Formula	Space group	Case	Method	Remark	Result	experiment
TaAg	P4/mmm	-	r²SCAN+rVV10	-	average DOS within approximately ±0.2 eV of the Fermi level 0.803 states/eV per atom; Fermi-surface average of vF 5.881 10⁵ m/s; direction-averaged ωp 7.065 eV; basal-plane Drude plasma energy ħω_p 7.846 eV; free-carrier plasma energy in the c direction 5.158 eV; ρ × λ (directional average) 6.678 10⁻¹⁶ Ω m²	-
orthorhombic TiCu4Al	#65	-	HSE06 hybrid DFT	-	average DOS within approximately ±0.2 eV of the Fermi level 0.233 states/eV per atom	-
stannite Ag2CdGeSe4	-	-	MACE-MPA-0 (machine-learned potential)	-	heat of formation -0.32 eV/atom	-
orthorhombic La2Ir2Ag	#71	-	TM	-	average DOS within approximately ±0.2 eV of the Fermi level 0.668 states/eV per atom	-
tetragonal cadmium monoxide (CdO)	#87	+3.6% [100] uniaxial strain	DFT (PBEsol)	without LO-TO splitting	top zone-centre optical mode 538 cm^-1	unstrained CdO (rocksalt, Fm-3m): highest zone-centre phonon = 262 cm⁻¹ (infrared measurements)
BaRuIrGe2	F222	-	HISS	-	mean atomic volume 20.6 Å3/atom	-
cubic La3Al	#221	-	r2SCAN meta-GGA	-	heat of formation -0.23 eV/atom	-
tetragonal RhPt	#123	-	HSE06 hybrid DFT	-	mean atomic volume 14.3 Å3/atom	-
CuAl2-type CuIn2	I4/mcm	-	optB86b-vdW	-	heat of formation 0.01 eV/atom	-
tetragonal CdZn2SeTe2	#119	-	r²SCAN+SOC	-	mean atomic volume 28.6 Å3/atom	-
La3CdAl3Ge2	P-62m	-	PET-MAD-S 1.6 (machine-learned potential)	-	heat of formation -0.61 eV/atom	-
tetragonal BaMoN2	#129	-	MS-B86bl	-	mean atomic volume 16.6 Å3/atom	-